Computed values

Crystal  Space group  Case  Method  Calculated band gap [eV]  experiment
GeLu2MgO6  R3, #146  -  HSE06  6.01  -
MnO3Si  R-3, #148  lattice fixed to that of MnGeO3  PBEsol+DMFT  5.00  -
BaCuGa2  R-3m  -  HSE12s  0.00  -
strontium tin oxide (SrSnO3)  C2/m, #12  -  r2SCAN+D3(BJ)  2.77  SrSnO3 (orthorhombic, Pnma): optical gap 3.88 eV (powder, UV-Vis reflectance)
AlInSSe  P3m1, #156  -  MS2  1.78  -
ordered In0.75Ga0.25Se  R3m, #160  -  RS-DDH  1.16  -
intermetallic YPt5  F-43m, #216  -  HSE06  0.00  -
ZnLaSn  P4/nmm  on the lattice of MgLaSn  HISS+SOC  0.00  -
Sc3InYN5  R3m  -  B1WC  1.50  -
zirconium iridium phosphide (ZrIrP)  F-43m, #216  -  HSE06  1.59  -
niobium germanide (NbGe)  P6_3/mmc, #194  -  HSE06  0.00  -
mercury telluride (HgTe)  P3_221, #154  +2% biaxial strain parallel to (11-20)  HSE06  1.56  unstrained HgTe (F-43m): band gap 0 eV (a semimetal, at an unstated temperature)
intermetallic Ru3Rh2Ag  P3m1, #156  -  HSE06  0.00  -
intermetallic Mo6RhCu  Pm-3, #200  -  HSE06  0.00  -
Ga7P4Sb3  R3m, #160  -  LDA  0.00  -
AgGaBr4  C2  -  HSE06  4.19  -
magnesium indium tin nitride (MgIn2SnN4)  I-42m, #121  -  LDA  0.47  -
calcium nitride (Ca3N2)  P-3m1, #164  -  evGW@r2SCAN  3.09  Ca3N2 (α, anti-bixbyite, Ia-3): band gap 1.55 eV
Ca3PCl3  Pm  on the lattice of Cd3PCl3  HSE06  2.66  -
ZrPt2  Immm  on the lattice of NbPt2  HSE06  0.00  -
ordered Ba0.5Sr0.5Te  P4/mmm, #123  -2% uniaxial strain parallel to [001]  GLLB-SC  3.22  -
intermetallic Au5Tl  Cmmm, #65  -  HSE06  0.00  -
potassium thallium vanadium selenide (K2TlVSe4)  I-42m, #121  -  PBEsol  1.18  -
magnesium selenide (MgSe)  P4_2/mnm, #136  -  WC  2.39  MgSe (zinc blende, F-43m): band gap 4.05 eV (300 K)